r²SCAN+D3 gives Fe3P [I-4] a spin moment per Fe atom of 2.63 Bohr magnetons. When it is measured, the ordered moment is 1.84 μB (Fe3P type, for Fe, Fe(II) site, neutron diffraction).
rVV10 gives cubic FeGe a spin moment per Fe atom of 1.15 Bohr magnetons. As measured, it has an ordered moment of 1 μB (for Fe).
HSE06+D3 predicts that hedenbergite (FeCaSi₂O₆) has a spin moment per Fe atom of 3.47 Bohr magnetons.
r²SCANh gives strontium hexaferrite (Fe₁₂SrO₁₉) a spin moment per Fe atom of 3.95 Bohr magnetons and a spin moment per O atom of 0.41 Bohr magnetons.